First-principles data

In3GaP3Sb (#25) / MACE-MPA-0 (machine-learned potential) / energy of formation -0.20 eV/atom
HfGeN2 (#12) / PET-MAD-S 1.6 (machine-learned potential) / lowest optical phonon at the zone centre (negative if imaginary) -167.6 cm⁻¹
Ag3Sb (#187), -1% isotropic strain within the (0001) plane / PBEsol / strain normal to the (0001) plane 0.915 %
Ru4Pd (#164) / PBE / density of states within about 0.2 eV of the Fermi level 0.987 states/eV per atom
GaAlNAs (#156), -0.75% [0001] uniaxial strain / PBE / lattice constant a 3.565 Å / lattice constant c 6.003 Å / density 4.665 g/cm³ / mean distance to the nearest neighbour 2.104 Å / shortest distance from As to its first shell of neighbours 2.344 Å / longest distance from As to its first shell of neighbours 2.489 Å
wurtzite BP (#186) / rev-vdW-DF2 / density 2.968 g/cm³ / mean distance to the nearest neighbour 1.960 Å / lattice constant a 3.192 Å / lattice constant c 5.298 Å / shortest distance from B to another atom 1.960 Å; vs experiment: BP (sphalerite, F-43m): density = 2.97 g/cm³ (theoretical (X-ray) density)
In4Ga3As7 (#160) / SevenNet-l3i5+D3(BJ) (machine-learned potential) / elastic constant C44 21.76 GPa / Poisson's ratio (Hill average) 0.313 / Vickers hardness (empirical estimate) 3.697 GPa / longitudinal speed of sound in a polycrystal 4.078 km/s / transverse speed of sound in a polycrystal 2.127 km/s / elastic Debye temperature 238.7 K
calcite-type CoCO3, spin-restricted / WC (remark: doubtful: it includes the strain energy of another functional's geometry) / energy relative to the ferromagnetic start 456.4 meV per Co atom
CdZn4S5 (#156) / PBEsol / lattice constant a 3.839 Å / lattice constant c 31.77 Å / density 4.375 g/cm³ / mean distance to the nearest neighbour 2.337 Å
NbF5 (#87) / HSE06@PBE / calculated band gap 6.99 eV
In3Al3N4Sb2 (#156) / r2SCAN / density of states within about 0.4 eV of the Fermi level 0.194 states/eV per atom
Zn2NiO3 (#164), -2% isotropic strain within the (0001) plane / PET-OMat-S (machine-learned potential) / volume 9.7 Å³/atom
PdCrO2 (#12) / r2SCAN (remark: doubtful: the average over energy may be far from the value at the Fermi level itself, and can even change the other way) / density of states within about 0.4 eV of the Fermi level 0.177 states/eV per atom
Ni2NCl (#115) / MACE-MPA-0 (machine-learned potential) / lowest optical phonon at the zone centre (negative if imaginary) 36.96 cm⁻¹
hexagonal diamond Si (#194) / PBEsol / longitudinal speed of sound in a polycrystal 8.666 km/s / transverse speed of sound in a polycrystal 5.106 km/s / elastic Debye temperature 620.3 K; vs experiment: Si (Fd-3m): longitudinal speed of sound = 8600 m/s, transverse speed of sound = 5.39 km/s (single crystal), Debye temperature = 630 K
B20 MnSi (#198) / LDA (remark: doubtful) / volume 10.9 Å³/atom; vs experiment: volume = 11.84 Å³/atom (diffraction)
ScNbO4 (#65) / PBE+rVV10L / hole mass (harmonic mean over directions) 2.221 m_e
VTe2, atomically thin sheet / PBEsol / net moment 0.30 μB/atom
Mo4Re (#12) / LAK / density of states within about 0.2 eV of the Fermi level 0.710 states/eV per atom
WC-type HfS (P-6m2) / MACE-MPA-0 (machine-learned potential) / lowest optical phonon at the zone centre (negative if imaginary) 240.8 cm⁻¹
AuZn3 (Pm-3m) / PBEsol / density 11.16 g/cm³ / mean distance to the nearest neighbour 2.745 Å / lattice constant a 3.882 Å / mean distance from the Zn site to its 12 nearest neighbours 2.745 Å
TiIn3O6 (#146) / PET-OMat-S (machine-learned potential) / volume 12.8 Å³/atom
Zn2GeP2I2 (C2) / PET-OMat-S+D3(BJ) (machine-learned potential) / lowest optical phonon at the zone centre (negative if imaginary) 55.11 cm⁻¹
hexagonal BaCoO3, -1% isotropic strain within the (0001) plane / PBEsol / lattice constant a 5.559 Å / lattice constant c 4.734 Å / density 6.404 g/cm³ / mean distance to the nearest neighbour 2.054 Å / shortest distance from Ba to its first shell of neighbours 2.784 Å / longest distance from Ba to its first shell of neighbours 2.949 Å; vs experiment: unstrained BaCoO3 (2H-BaNiO3 type, P63/mmc): a = 5.652, c = 4.763 Å; unstrained BaCoO3 (BaNiO3 type, P63/mmc): density = 6.1 g/cm³
In3Al3PSb5 (#156) / PBE (remark: doubtful: it includes the strain energy of another functional's geometry) / energy of formation -0.10 eV/atom
Ta2W2GeSi7 (#44) / AM05 / energy of formation -0.47 eV/atom
YMnAl (#129) / PBEsol / density of states within about 0.2 eV of the Fermi level 0.882 states/eV per atom / spin polarisation near the Fermi level -39.07 % / shear modulus (Hill average) 32.32 GPa / Young's modulus (Hill average) 85.36 GPa / elastic constant C11 136.4 GPa / elastic constant C12 51.56 GPa
In2Al2AsSb3 (#160) / PET-OMAD-S (machine-learned potential) / volume 30.1 Å³/atom
CuGaC (#216) / PBEsol (remark: doubtful) / lowest optical phonon at the zone centre (negative if imaginary) 65.25 cm⁻¹
2H graphite (C), (0001) in-plane biaxial strain of +2%, no out-of-plane cell relaxation / LDA / energy relative to the unstrained cell 26.67 meV/atom / mean in-plane stress, positive in tension 23.57 GPa
In3GaN4 (#156) / SevenNet-l3i5 (machine-learned potential) / elastic constant C44 48.77 GPa / Poisson's ratio (Hill average) 0.317 / Vickers hardness (empirical estimate) 8.376 GPa / longitudinal speed of sound in a polycrystal 5.646 km/s / transverse speed of sound in a polycrystal 2.921 km/s / elastic Debye temperature 394.6 K
ZnMnO2 (#99) / LDA / net moment 0.99 μB/atom